We ran DFT-HSE06 on O<sub>4</sub>SiTi (#216) and found that its volume is 20.3 Å^3/atom.
We ran LDA against the same mixture on BaLu2ZnO5 (Pnma) (compare: mixture) and found that its energy above the competing phase assemblage in the local-density approximation is -14 meV/atom.
We ran DFT-PBE on GeMn<sub>6</sub>Nb<sub>6</sub> (#166) and found that its magnetic moment per atom is 0.00 μB/atom.
When Cr<sub>4</sub>O<sub>6</sub>Sr (#11) is calculated with a learned potential, harmonic, on a structure that the potential relaxed and DFT didn't, the lowest zone-center optical phonon frequency (MLIP, imaginary shown as negative) is 43 cm^-1, the highest zone-centre mode wavenumber from an ML force field neglecting LO/TO splitting is 706 cm^-1, the lowest vibrational wavenumber among modes that double the unit cell (machine-learned force field, negative when imaginary) is 22 cm^-1, the most negative phonon frequency (MLIP, 0 if no imaginary modes) is 0 cm^-1, the MLIP maximum phonon frequency is 706 cm^-1 and the average phonon frequency from a machine-learning interatomic potential is 377 cm^-1.
When rhombohedral FeLaO<sub>3</sub> (transition: Néel) is calculated with r2SCAN+U fit to orders, the Curie-Weiss temperature from energy mapping is -1078 K, the magnon band width W<sub>mag</sub> (fit to spin configurations) is 95 meV and the spin-wave velocity (total-energy mapping) is 32.4 km/s. Experiment gives FeLaO3 (Pnma) a Curie-Weiss temperature of -2000 K (very approximate, Curie-Weiss law poorly obeyed).
When Be2GeSiN4 (I-42m) is calculated with r2SCANh, the volume is 8.7 Å^3/atom.
When GeRh<sub>2</sub>Te<sub>2</sub> (#164) is calculated with r2SCAN+rVV10, the density is 8.37 g/cm3, the decomposition energy (negative if stable) is 182 meV/atom, the cohesive energy E<sub>c</sub> is 4.48 eV/atom and the density of states at the Fermi level is 0.52 per eV per atom.
When gamma-BeCu is calculated with DFT-PBE, the heat of formation is -0.10 eV/atom.
We ran DFT-r2SCAN on CEu<sub>2</sub>O<sub>5</sub> (#63) and found that its calculated VBM–CBM gap is 0.31 eV.
We ran r2SCAN+rVV10 on GaLiTe<sub>2</sub> (#92) and found that its heat of formation is -0.66 eV/atom.
We ran DFT-HSE06 on LiSO3F (C2/m) and found that its calculated VBM–CBM gap is 8.18 eV.
When Lu<sub>2</sub>O<sub>2</sub>Se (#164) is calculated with DFT-HSE06, the magnetic moment per atom is 0.00 μB/atom.
We ran DFT-r2SCAN on Na(NH3)H (Cc) and found that its calculated VBM–CBM gap is 4.14 eV.
We ran HSE06+D3 on ClKS<sub>4</sub>Th<sub>2</sub> (#140) and found that its calculated VBM–CBM gap is 2.03 eV.
We ran DFT-PBE on ScZrCoNi (F-43m) and found that its calculated VBM–CBM gap is 0.00 eV.
We ran r2SCAN+rVV10 on F<sub>3</sub>H<sub>4</sub>MnN (#115) and found that its site magnetic moment (max.) is 4.15 μB, its μ<sub>0M</sub> is 0.00 T and its FM stabilisation energy against the most favourable competing order is -48 meV per magnetic atom.
We ran DFT-r2SCAN on ScW8N (P4/nmm) and found that its heat of formation is -0.35 eV/atom.
We ran DFT-HSE06 on Cs<sub>2</sub>SnZn (#63) and found that its calculated VBM–CBM gap is 1.06 eV.
We ran DFT-r2SCAN on CrNi3B4 (Cmc21) and found that its density is 6.94 g/cm3, its decomposition energy (negative if stable) is 59 meV/atom, its cohesive energy E<sub>c</sub> is 5.53 eV/atom and its density of states at the Fermi level is 0.37 per eV per atom.
When Ag<sub>2</sub>CsS<sub>4</sub>Ta (#40) is calculated with r2SCAN+rVV10, the magnetic moment per atom is 0.00 μB/atom.
When Ag2CuF4 (P21/c) is calculated with DFT-PBE, the site magnetic moment (max.) is 0.67 μB, the μ<sub>0M</sub> is 0.00 T and the FM stabilisation energy against the most favourable competing order is 0.0 meV per magnetic atom.
When LiO<sub>2</sub>Tl (#166) is calculated with DFT-r2SCAN, the heat of formation is -1.23 eV/atom.
We ran DFT-r2SCAN on La<sub>9</sub>Ni<sub>2</sub>Sb<sub>8</sub> (#157) and found that its site magnetic moment (max.) is 0.14 μB, its μ<sub>0M</sub> is 0.01 T, its magnitude of the spin polarisation P at the Fermi energy is 8 % and its FM stabilisation energy against the most favourable competing order is 21 meV per magnetic atom.
We ran PBEsol+DMFT at 600 K on double perovskite NiO<sub>6</sub>Sr<sub>2</sub>Te (#12) and found that its magnetic-ion contribution to the states at the poorer edge of that gap is 0.0 %.
When Fe2Mo3N6 (Cm) is calculated with DFT-r2SCAN, the magnetic moment per atom is 0.00 μB/atom.
When CsNaFe2S4 (P21) is calculated with DFT-r2SCAN, the density is 3.24 g/cm3, the decomposition energy (negative if stable) is 52 meV/atom and the cohesive energy E<sub>c</sub> is 3.81 eV/atom.
When BrLi<sub>5</sub>Te<sub>2</sub> (#156) is calculated with DD-r2SCANH with spin-orbit coupling, the offset of the lowest direct gap above the band gap computed with DD-r²SCANH is 0.32 eV.
We ran DFT-PBE on Cs<sub>2</sub>Pd<sub>3</sub>S<sub>4</sub> (#69) and found that its volume is 28.3 Å^3/atom. In the lab, Cs2Pd3S4 (C2/m) shows a volume of 25.94 Å³/atom (diffraction).
When FLi<sub>7</sub>N<sub>2</sub> (#15) is calculated with DFT-PBE, the density is 1.44 g/cm3, the decomposition energy (negative if stable) is 86 meV/atom and the cohesive energy E<sub>c</sub> is 3.10 eV/atom.
We ran DFT-r2SCAN on CuNa<sub>4</sub>O<sub>4</sub> (#87) and found that its heat of formation is -1.20 eV/atom.
We ran r2SCAN+U+rVV10 on I<sub>5</sub>MnW (#40) and found that its density is 5.25 g/cm3 and its decomposition energy (negative if stable) is 62 meV/atom.
When HfPS<sub>2</sub> (#164) is calculated with r2SCAN+rVV10 (remark: the crystal is unstable), the S release energy relative to solid S is 0.79 eV per S atom.